DFT results

Li2BaSrSb2(11-20) in P-3m1, film thickness 7.2 Å
functional: HISS
calculated lowest direct band-gap energy E_dir: 1.429 eV

Cs2Ga2As2O in C2/m
functional: r2SCAN+D4
calculated lowest direct band-gap energy E_dir: 1.441 eV

Hg4ZnS5 in I-4m2, (100) surface, 8.1 Å film
functional: HSE12
calculated lowest direct band-gap energy E_dir: 2.049 eV

Ba2CaTeO6, (110)-cut slab, ca. 12 Å thick, outermost oxygen exchanged for selenium
functional: HSE06
calculated lowest direct band-gap energy E_dir: 1.969 eV

CsRbIn2O2(010) in Cm, film thickness 7.1 Å
functional: HSE06
remark: doubtful: the cells may differ in a second way, such as a distortion that only some of them made, so their differences needn't come from the stated change
calculated lowest direct band-gap energy E_dir: 1.599 eV

HgGeS in P3m1
functional: PBEsol
calculated lowest direct band-gap energy E_dir: 1.380 eV

CuSe2Cl in P2_1/c, two-dimensional structure, layer number N = 1
functional: rVV10
calculated lowest direct band-gap energy E_dir: 0.946 eV
measured: bulk CuSe2Cl (P21/c): band gap = 1.45 eV

Rb2Au2SeTe(010) in Amm2, film thickness 3.5 Å
functional: HSEsol
remark: doubtful: the cells may differ in a second way, such as a distortion that only some of them made, so their differences needn't come from the stated change
calculated lowest direct band-gap energy E_dir: 2.190 eV

In2AlAs3 in P63mc
functional: HSE06
calculated lowest direct band-gap energy E_dir: 0.983 eV

MoTe2 in P63mc, sheet, 2 layers
functional: r2SCAN+rVV10
calculated lowest direct band-gap energy E_dir: 1.150 eV
measured: bulk MoTe2 (P63/mmc): smallest direct gap = 1.06 eV (spectroscopic ellipsometry)

YHOSe in P21/m, (100) surface, 5.1 Å film
functional: HSE06
calculated lowest direct band-gap energy E_dir: 3.719 eV

MgZnS2 in Pnma, (001) surface, 20.6 Å film
functional: SG4
calculated lowest direct band-gap energy E_dir: 2.139 eV

Pb2O3, (001)-cut slab, thickness: approx. 9 Å
functional: HSE06
calculated lowest direct band-gap energy E_dir: 1.603 eV

Tl3In2I5 in C2/m
functional: HSE06
calculated lowest direct band-gap energy E_dir: 2.317 eV

InAlAs2(11-20) in P3m1, film thickness 4.1 Å
functional: PBEsol
calculated lowest direct band-gap energy E_dir: 1.896 eV

RbNa2SbO4 in I-42m, (100) surface, 8.9 Å film
functional: HSE06
calculated lowest direct band-gap energy E_dir: 4.151 eV

MgCd2S3(100) in Cmc2_1, film thickness 6.1 Å
functional: HSE06
calculated lowest direct band-gap energy E_dir: 3.439 eV

LuTlPo2(11-20) in R-3m, film thickness 6.6 Å
functional: HSE06
calculated lowest direct band-gap energy E_dir: 1.153 eV

RbKBrI(110) in P4/mmm, film thickness 6.9 Å
functional: r²SCAN
calculated lowest direct band-gap energy E_dir: 4.812 eV

KHfO3(110) in C2/c, film thickness 7.7 Å
functional: HSE12s
calculated lowest direct band-gap energy E_dir: 4.629 eV

In3Ga2P5 in Imm2
functional: HSEsol
calculated lowest direct band-gap energy E_dir: 1.601 eV
hole effective mass (harmonic mean over directions): 0.213 m0

InGa2P2Sb in Cm
functional: r2SCAN+D4+SOC
calculated lowest direct band-gap energy E_dir: 0.754 eV

InGeBr3(10-10) in R-3, film thickness 8.4 Å
functional: HSE06
calculated lowest direct band-gap energy E_dir: 3.035 eV

In3Al2AsSb4 in C2, (100) surface, 5.0 Å film
functional: HSE06
calculated lowest direct band-gap energy E_dir: 1.406 eV